Calculated properties

| Compound | Symmetry | System | measured | Theory | Remark | Work function φ [eV] |
|---|---|---|---|---|---|---|
| ZrGa<sub>3</sub> | - | (100)-cut slab, with a thickness of about 10 Å | - | PBE | - | 4.17 |
| orthorhombic platinum monosilicide | Pnma, #62 | (0 1 0) facet, film 5.4 angstroms in thickness | PtSi (Pnma): work function = 5.4 eV (300 K) | PBE | - | 4.83 |
| copper gallium ditelluride | R-3m, #166 | (11-20) facet, film 6.1 angstroms in thickness | - | r2SCAN | - | 4.82 |
| Nb2CS2 | - | sheet | - | PBEsol | - | 5.57 |
| C54-titanium disilicide | - | (0 1 0) facet, film 4.1 angstroms in thickness | TiSi2 (Fddd): work function = 4 eV | PBE | - | 4.43 |
| RuTi | - | (110)-cut slab, approx. thickness 9 Å, Ni instead of the outermost Ru | - | LDA | - | 4.25 |
| FeMoSi<sub>2</sub> | P2<sub>1</sub>, #4 | (0 0 1) facet, film 4.7 angstroms in thickness | - | PBE | - | 3.72 |
| TiSi2-type titanium digermanide | - | (1 0 0) facet, film 3.7 angstroms in thickness | - | PBEsol | - | 4.08 |
| hcp Co | P63/mmc | (0001) surface, 11.9 Å film | work function = 5.1 eV (hcp, (0001) face, 300 K, photoemission) | PBEsol | - | 5.13 |
| cobalt disilicide | - | (110)-cut slab, approx. thickness 8 Å, Ti instead of the outermost Si | - | PBEsol | - | 4.50 |
| RuIrSi<sub>4</sub> | R-3m, #166 | (11-20) facet, film 5.7 angstroms in thickness | - | LDA | - | 4.91 |
| ScHf<sub>5</sub> | P-62m, #189 | (10-10) facet, film 4.8 angstroms in thickness | - | PBE | - | 2.83 |
| dimagnesium silicide | Fm-3m, #225 | (1 1 0) facet, film 6.7 angstroms in thickness | - | PBE+D3(BJ) | doubtful | 4.07 |
| HfTiCSi | Pmc2<sub>1</sub>, #26 | (0 1 0) facet, film 9.6 angstroms in thickness | - | PBE | - | 3.95 |
| rock-salt scandium(III) nitride | - | (0 0 1) facet, film 13.6 angstroms in thickness | - | PBE+D2 | - | 3.57 |
| VMoH | Cm, #8 | (0 1 0) facet, film 6.3 angstroms in thickness | - | PBE | - | 4.01 |